First-principles data

GGA-PBEsol run on CoMn3B2 [Fmm2] finished: magnetic moment = 0.46 μB per atom
MACE-MPA-0 (machine-learned potential) run on YNbO4 [Pmn21] finished: volume = 13.5 Å³ per atom; vs expt.: YNbO4 (C2/c): volume = 12.36 Å³/atom (diffraction)
WC run on delta-titanium hydride finished: density of states within about 0.2 eV of the Fermi level = 0.580 states/eV per atom, mean Fermi velocity = 1.913 10⁵ m/s
r²SCAN run on MgLa2O4 [I4/mmm], -0.8% biaxial strain in the (001) plane (remark: doubtful) finished: hole mass (harmonic mean over directions) = 1.777 m_e
r²SCAN run on K4CdP2 [R-3m], -1.6% uniaxial strain along [11-20] (remark: doubtful) finished: hole mass (harmonic mean over directions) = 2.389 m_e
GGA-PBEsol run on ordered Sc0.5In0.5N [P4/mmm], uniaxially strained by -1% along [100] finished: calculated band gap = 0.55 eV
GGA-PBEsol run on Mn2AlP2 [Cmmm] finished: magnetic moment = 0.70 μB per atom
GGA-PBE run on tetragonal lead titanate [P4mm], biaxially strained by +1% in the (110) plane finished: strain normal to the (110) plane = -0.386 %
r²SCAN run on iron diboride (FeB2) [Pnma], biaxially strained by +1% in the (010) plane finished: lattice constant a = 4.840 Å, lattice constant b = 4.763 Å, lattice constant c = 3.752 Å, density = 5.948 g/cm³, mean distance to the nearest neighbour = 1.828 Å, shortest distance from B to its first shell of neighbours = 1.731 Å
LDA run on GeTi5C5Sn [Cm] finished: density of states within about 0.4 eV of the Fermi level = 0.337 states/eV per atom
r²SCAN+D3(BJ) run on Mo3SnS8 [P-6m2], -0.5% biaxial strain in the (0001) plane finished: energy relative to the unstrained cell = 0.913 meV/atom, mean in-plane stress, positive in tension = -1.390 GPa
LDA run on vanadium disulfide (VS2), 2D form finished: magnetic moment = 0.25 μB per atom
rev-vdW-DF2 run on CrVSe2Te2 [P-6m2], +3% biaxial strain in (0001), no Poisson relaxation finished: mean distance to the nearest neighbour = 2.593 Å, shortest distance from Se to its first shell of neighbours = 2.501 Å, longest distance from Se to its first shell of neighbours = 2.501 Å
PET-OMAD-S (machine-learned potential) run on CuIn2Sn2 [I4/mmm] (remark: without LO-TO splitting) finished: highest zone-center phonon = 121 cm⁻¹
HSE run on In4Al2P3Sb3 [Cm], biaxially strained by -1.5% in the (001) plane finished: calculated smallest direct gap = 0.851 eV
LAK run on CaMg4Hf [P-6m2] (remark: doubtful: it includes the strain energy of another functional's geometry) finished: formation energy = 0.12 eV per atom
PBE+D3 run on ordered Al0.75Ga0.25P [P-43m] finished: calculated smallest direct gap = 1.618 eV
GGA-PBE run on LuGaO3 [P63/mmc], biaxially strained by -1.6% in the (11-20) plane finished: lattice constant a = 3.431 Å, lattice constant c = 11.53 Å, density = 8.136 g/cm³, mean distance to the nearest neighbour = 1.984 Å, shortest distance from Lu to its first shell of neighbours = 2.207 Å, longest distance from Lu to its first shell of neighbours = 2.230 Å; vs expt.: unstrained LuGaO3 (phase not stated): density = 8.8 g/cm³
GGA-PBEsol run on rock-salt SrTe [Fm-3m], -3.6% biaxial strain in the (111) plane (remark: without LO-TO splitting) finished: highest zone-center phonon = 133 cm⁻¹
revPBE+D3(BJ) run on AuAl [P21/m] (remark: doubtful: it relaxed to a cell whose proportions differ from the given one's by over 8%) finished: volume = 16.3 Å³ per atom
GGA-PBE run on LuScZr2O7 [Imma] finished: calculated smallest direct gap = 2.089 eV
GGA-PBE run on CuMn4AlSe8 [F-43m] finished: volume = 21.4 Å³ per atom
LDA run on gallium selenide (GaSe) [P63/mmc], biaxially strained by +3% in the (11-20) plane finished: density of states within about 0.2 eV of the Fermi level = 0.285 states/eV per atom, energy relative to the unstrained cell = 15.98 meV/atom, mean in-plane stress, positive in tension = 4.443 GPa
LDA run on Fe3NiO4 [Pmmm] finished: magnetic moment = 1.72 μB per atom